Computed values

Calculations on Au2NiTe2 (Ibam) with DFT (r2SCAN) yield a V_zz(Au) of -9.21 ×10²¹ V/m² and an asymmetry parameter η of the Au EFG tensor of 0.36.

With r2SCAN+rVV10, we obtain for Imma SiB3(010) on Fm-3m BaF2(110) an interface dipole potential of 2.86 eV.

Calculations on electrons in Sn5TeSe4 (C2/m) with r2SCAN + SOC (remark: The undoped crystal's own electrons and holes change the coefficient by 10 μV/K or more up to 10¹⁸ per cm³ at 300 K, up to 10¹⁹ at 600 K and up to 10²⁰ at 900 K, and the second set's often at heavier doping and lower temperature too. Those values hang on the gap, and on giving electrons and holes the same relaxation time. r2SCAN usually makes a gap too narrow. HSE06 gives these bands a gap of 0.14 eV) yield a peak τ-scaled power factor σS²/τ at 900 K of 92 ×10¹⁰ W/(m K² s).

With r2SCAN+rVV10, we obtain for UPd2K2Te4 (C2/m) a V_zz(Pd) of -6.68 ×10²¹ V/m² and an asymmetry parameter η of the Pd EFG tensor of 0.97.

Calculations on IrPdBiO6 (P4_2nm) with DFT (r2SCAN) yield a modulus of the iridium nuclear quadrupole coupling e²Qq/h of 444 MHz and a highest NQR transition frequency for Ir of 246 MHz.

Calculations on AuCaSb (P6_3/mmc) with DFT (r2SCAN) yield a modulus of the gold nuclear quadrupole coupling e²Qq/h of 467 MHz and a highest NQR transition frequency for Au of 234 MHz.

With r2SCAN + SOC, we obtain for Zn3CrZr4 (P4/mmm) a magnetocrystalline anisotropy energy per unit volume of 0.20 MJ/m³ and a magnetic anisotropy energy (MAE) of 0.18 meV per magnetic atom.

With DFT (r2SCAN), we obtain for a V(Ag)^{0} center in AgPd5P (P4/mmm) (under silver-rich conditions) an unrelaxed formation energy E_f of 1.62 eV.

With r2SCAN + SOC, we obtain for Al2EuSi2O8 (P-3) a magnetocrystalline anisotropy energy per unit volume of -0.060 MJ/m³ and a magnetic anisotropy energy (MAE) of -0.066 meV per magnetic atom.

With DFT (r2SCAN), we obtain for AgCuRuO4 (Imma) a magnetic transition temperature (MFA) of 370 K and a Weiss temperature of -81 K.

Calculations on BiAsSe3 (P2_1/m) with HSE06 + SOC yield an undoped electrical conductivity over relaxation time along the best-conducting direction at 300 K of 1.1e-05 ×10¹⁸ per Ω m s, an electrical conductivity divided by relaxation time (undoped, second-best conducting axis, 300 K) of 3.7e-06 ×10¹⁸ per Ω m s and an undoped σ/τ along the least conducting axis at 300 K of 1.8e-06 ×10¹⁸ per Ω m s.

Experiment gives CuFeO2 (R-3m) a volume of 11.41 Å³/atom (diffraction). Calculations on delafossite CuFeO2 (R-3m) with PBE0 yield a V/N of 11 Å³/atom.

With DFT (r2SCAN), we obtain for CoFrO2 (Cmcm) a magnetic transition temperature (MFA) of 372 K, a Weiss temperature of -366 K, a magnon energy bandwidth of 104 meV, a highest magnon speed of 43 km/s and a velocity of the slowest spin waves of 1.6 km/s.

With DFT (r2SCAN), we obtain for the a-SiO2–TaW interface (remark: a learned potential made the glass) a work per unit area to separate the interface without relaxation of 2.052 J m⁻².

With DFT (r2SCAN), we obtain for Ir2RhCo2Ca2B4 (Fmmm) a modulus of the iridium nuclear quadrupole coupling e²Qq/h of 473 MHz, a highest NQR transition frequency for Ir of 238 MHz and an asymmetry parameter η of the B EFG tensor of 0.17.

With DFT (r2SCAN), we obtain for CaFeAuP (P4/nmm) a Néel transition temperature of 378 K and a velocity of the slowest spin waves of 10 km/s.

With r2SCAN+rVV10, we obtain for the 197Au Mössbauer spectrum of RbAuCl4 (C2/c) an Au Mössbauer ΔE_Q of 0.39 mm/s, a V_zz(Au) of 3.53 ×10²¹ V/m² and an asymmetry parameter η of the Au EFG tensor of 0.57.

With r2SCAN + SOC, we obtain for LaMnInTe3 (Cmcm) an orbital moment of Mn with magnetisation in the [1 −0.47 0] direction of 0.036 Bohr magnetons and an orbital moment of Mn with magnetisation in the [1 0.20 0] direction of 0.037 Bohr magnetons.

With r2SCAN shifted to the HSE06 gap, we obtain for In3GaF6 (Fmmm) a direct optical absorption coefficient α at λ = 589 nm of 6.6 per μm.

Calculations on a Co(Hf) center in ZrHf3O8 (I-42m) (4d position, fractional coordinates 0, 0.5, 0.25) with r2SCAN with HSE06 band edges (remark: further charges may be stable) yield an E_CBM - E(−2/−3) of 0.73 eV.

With r2SCAN + SOC, we obtain for Fe2Rh5Cu (I4/mmm) a μ_orb of Fe (spins ∥ c) of 0.055 Bohr magnetons, a local orbital moment on Fe for spin quantisation along the a axis of 0.061 Bohr magnetons and a local orbital moment on Cu for spin quantisation along the a axis of 0.008 Bohr magnetons.

With DFT (r2SCAN), we obtain for the 197Au Mössbauer spectrum of AuRu4Zr5 (P4/mmm) an Au Mössbauer ΔE_Q of 0.24 mm/s, a V_zz(Au) of 2.24 ×10²¹ V/m² and an asymmetry parameter η of the Au EFG tensor of 0.00.

With DFT (r2SCAN), we obtain for the 197Au Mössbauer spectrum of InAuTiZr (P4mm) an Au Mössbauer ΔE_Q of -2.40 mm/s, a V_zz(Au) of -22.6 ×10²¹ V/m² and an asymmetry parameter η of the Au EFG tensor of 0.00.

Calculations on the 193Ir Mössbauer spectrum of IrRh4 (I4/m) with DFT (r2SCAN) yield an Ir Mössbauer ΔE_Q of 0.15 mm/s, a V_zz(Ir) of 0.99 ×10²¹ V/m² and an asymmetry parameter η of the Ir EFG tensor of 0.00.